MACE-MPA-0 (machine-learned potential) run on GaMnSm [P4/nmm, No. 129] finished: elastic stiffness constant C44 = 25.24 GPa, Hill-averaged Poisson ratio = 0.290, polycrystalline longitudinal elastic wave velocity vl = 3.380 km s⁻¹, polycrystalline transverse sound velocity = 1.839 km s⁻¹, Debye temperature ΘD from the average sound velocity = 220.5 K
HSE06+D3(BJ) run on C7H7IN2O [P-1] finished: theoretical band gap = 2.94 eV
LDA run on MgLi₂Br₄ [Cmmm, No. 65] finished: theoretical minimum direct band gap = 4.606 eV
GW (G0W0@r2SCAN) run on C₆H₈N₂ [P2₁/c, No. 14], at 3 GPa finished: theoretical band gap = 4.82 eV
LDA (VWN) run on PbU [I4₁/amd, No. 141] finished: net magnetization = 1.33 Bohr magnetons per atom
PET-OMAD-S (machine-learned potential) run on Al₈GaInAs₄P₆ [Pm, No. 6], -0.75% biaxial strain in the (001) plane finished: atomic volume = 21.6 A^3/atom
RPA@r2SCAN run on RuMn₅ [Amm2, No. 38] finished: ΔEf = 0.03 eV atom⁻¹
PBEsol+DMFT run on AlFe₃B₄ [Pmmm, No. 47] finished: largest paramagnetic-state d-shell local moment at long times = 0.737 μ_B, largest instantaneous d-shell magnetic moment = 1.789 μ_B, mass enhancement m*/m = 2.061
r2SCAN run on IrCsF₆ [R-3m, No. 166] finished: max. atomic spin moment ms = 1.329 μ_B, median optical transition energy E_med = 7.998 eV
MACE-MPA-0 (machine-learned potential) run on NiPd₂Si₂ [P3m1, No. 156] finished: ΔEf = -0.13 eV atom⁻¹
r2SCAN+D3(BJ) run on C₄H₇BrINS₂ [Cc, No. 9], at 6 GPa (remark: without LO-TO splitting) finished: maximum zone-center phonon frequency (no LO-TO splitting) = 3228 cm^-1
PBEsol run on Mn₅Au₆ [Immm, No. 71], at 4 GPa finished: atomic volume = 15.6 A^3/atom
PBEsol run on ZnCdCa₂Se₄ [Fmm2, No. 42] finished: theoretical band gap = 1.51 eV
rev-vdW-DF2 run on β-PbO [Pbcm, No. 57], +1.6% uniaxial strain along [001] finished: strain energy = 1.128 meV atom⁻¹, uniaxial stress σ (positive in tension) = 1.185 GPa
MACE-MPA-0 (machine-learned potential) run on Bi₄Ba₃O₉ [R32, No. 155] finished: compression modulus = 29 GPa
PBEsol run on Ni₂YbGe₂ [I4/mmm, No. 139], -1.5% uniaxial strain along [001] finished: electronic density of states near the Fermi level (within about 0.2 eV) = 0.612 states/eV per atom, strain energy = 1.238 meV atom⁻¹, uniaxial stress σ (positive in tension) = -1.671 GPa
r2SCAN+rVV10 run on MnSbS₂Br [C2/m, No. 12], -2% biaxial strain in the (001) plane finished: net magnetization = 1.00 Bohr magnetons per atom
PBEsol run on HgSnSeTe [I-4m2, No. 119] finished: atomic volume = 26.7 A^3/atom
HSE12s+SOC run on Hf₂NbTe₃SSe₂ [Cm, No. 8] finished: electronic density of states near the Fermi level (within about 0.2 eV) = 0.350 states/eV per atom
r2SCAN run on MgCu2-type Ni₂Y finished: atomic volume = 15.1 A^3/atom [experiment: volume = 15.36 Å³/atom (diffraction)]
HSE12s run on hcp Li finished: Debye temperature ΘD from the average sound velocity = 384.8 K [experiment: Debye temperature = 355 K (hcp, calorimetric)]
PBEsol run on Pt₃Mg₅ [Cmmm, No. 65] finished: electronic density of states near the Fermi level (within about 0.2 eV) = 0.307 states/eV per atom
HSE06 run on Be2PbS3 [P-3m1] finished: electronic density of states near the Fermi level (within about 0.2 eV) = 0.041 states/eV per atom
SevenNet-l3i5 (machine-learned potential) run on Bi₂Sb₄O₈BrCl [I4/mmm, No. 139], on the lattice of In2Sb4O8BrCl finished: Voigt–Reuss–Hill shear modulus = 34.07 GPa, Hill-averaged Young's modulus = 89.96 GPa, elastic stiffness constant C11 = 199.8 GPa, elastic stiffness constant C12 = 57.40 GPa, elastic stiffness constant C13 = 46.51 GPa, elastic stiffness constant C33 = 98.08 GPa